DFT results

| Formula | Space group | Case | Functional | Remark | Result | lab value |
|---|---|---|---|---|---|---|
| Pt₃Rh₆TaTi₂ | Pmm2, orthorhombic | - | AM05 | - | average DOS within approximately ±0.4 eV of the Fermi level 0.575 states/eV per atom | - |
| CuSbF2Cl2 | P4mm | - | SevenNet-0 (machine-learned potential) | doubtful: it includes the strain energy of another functional's geometry | formation energy per atom -1.27 eV per atom | - |
| NiHI | P6₃/mmc, hexagonal | lattice fixed to that of VHI | DFT (LDA) | doubtful | average DOS within approximately ±0.2 eV of the Fermi level 0.649 states/eV per atom | - |
| RePb₂LiO₆ | Fm3̄m, cubic | - | MACE-MPA-0 (machine-learned potential) | - | compression modulus 79 GPa | - |
| Co | Fmmm, orthorhombic | - | DFT-PBEsol | not the ground state | calculated electronic band gap 0.00 eV | Co (P63/mmc): band gap 0 eV (a metal, no gap) |
| ordered In₀.₅Ga₀.₅Sb₀.₅As₀.₅ | R3m, rhombohedral | - | DFT-PBE | - | volume per atom 30.1 Å³ per atom | - |
| Co₉Fe | Amm2, orthorhombic | - | EAM (force field) | - | volume per atom 11.2 Å³ per atom | - |
| PdZnAl6 | Pmmm | -2% uniaxial strain along [100] | DFT-PBE | - | average DOS within approximately ±0.2 eV of the Fermi level 0.341 states/eV per atom; strain energy per atom 1.709 meV/atom; σ (uniaxial, tension positive) -1.407 GPa | - |
| Ge9Si | R3m | - | MACE-MPA-0 (machine-learned potential) | - | lowest q = 0 optical phonon frequency ν_opt (minus sign if imaginary) 49.03 cm-1 | - |
| WTa₃C₄ | C2/m, monoclinic | -1.5% (001) biaxial strain | DFT-PBE | - | volume per atom 10.8 Å³ per atom | - |
| Rb2SiF6 | Fm-3m | -0.5% uniaxial strain along [111] | DFT-PBEsol | without LO-TO splitting | highest phonon wavenumber at q = 0 (without LO–TO splitting) 713 cm-1 | unstrained Rb2SiF6 (Fm-3m): highest zone-centre phonon 732 cm⁻¹ (powder, infrared absorption in Nujol mull) |
| IrNb₃ | Pm3̄n, cubic | +1.2% (001) biaxial strain | DFT-PBEsol | - | volume per atom 16.9 Å³ per atom | unstrained IrNb3 (Pm-3n): volume 16.92 Å³/atom (diffraction) |
| hexagonal La₂O₃ | P3̄m1, trigonal | - | revPBE+D3 | - | volume per atom 16.5 Å³ per atom | La2O3 (Ia-3): volume 18.62 Å³/atom (diffraction) |
| Co₅Ru₃ | Pmm2, orthorhombic | +1.5% (010) biaxial strain | DFT-PBE | - | average DOS within approximately ±0.2 eV of the Fermi level 1.530 states/eV per atom | - |
| SnHfO₄ | Cmmm, orthorhombic | +1% [100] uniaxial strain | PET-MAD-S 1.6 (machine-learned potential) | - | volume per atom 12.4 Å³ per atom | - |
| Ga₂Ir₂Y₃Sb₂ | C2/m, monoclinic | - | SevenNet-0 (machine-learned potential) | - | compression modulus 82 GPa | - |
| Ti₄CN | I4̄m2, tetragonal | -2% [100] uniaxial strain | DFT-PBEsol | - | cell length c 8.850 Å; calculated density 4.787 g/cm3; mean nearest-neighbour (NN) spacing 2.051 Å; smallest first-neighbour distance of titanium 2.044 Å; distance from titanium to the furthest atom in its first coordination sphere 2.096 Å; mean transverse normal strain 0.428 % | - |
| ordered Zr₀.₅Ti₀.₅Si₀.₇₅Ge₀.₂₅ | Pm, monoclinic | +1.2% (100) biaxial strain | DFT-PBE | - | average DOS within approximately ±0.2 eV of the Fermi level 0.375 states/eV per atom; strain energy per atom 3.640 meV/atom; average of the two in-plane principal stresses (tension taken as positive) 2.945 GPa | - |
| Zn₂La | Imma, orthorhombic | under an applied pressure of 6 GPa | SevenNet-l3i5 (machine-learned potential) | - | volume per atom 20.5 Å³ per atom | Zn2La (Imma) at ambient pressure: volume 23.00 Å³/atom (diffraction) |
| kyanite (Al₂SiO₅) | - | -3% [001] uniaxial strain | DFT-r2SCAN | - | reciprocal of the direction-averaged inverse hole effective mass 2.575 m_e; strain energy per atom 8.973 meV/atom; σ (uniaxial, tension positive) -10.06 GPa | - |
| Pb₅C₃Ge₂ | P3m1, trigonal | under an applied pressure of 1 GPa | DFT-PBEsol | - | average DOS within approximately ±0.2 eV of the Fermi level 0.282 states/eV per atom | - |
| InMn₂NaTe₄ | I4̄2m, tetragonal | - | DFT-r2SCAN | - | maximum atom-resolved spin moment 4.327 μB | - |
| AlVC2 | P3m1 | -1% biaxial strain in the (0001) plane | TPSS | - | average DOS within approximately ±0.2 eV of the Fermi level 0.202 states/eV per atom | - |
| frankdicksonite (BaF₂) | - | +0.8% [111] uniaxial strain | PET-OMat-S (machine-learned potential) | - | volume per atom 20.7 Å³ per atom | unstrained BaF2 (Fm-3m): volume 19.86 Å³/atom (diffraction) |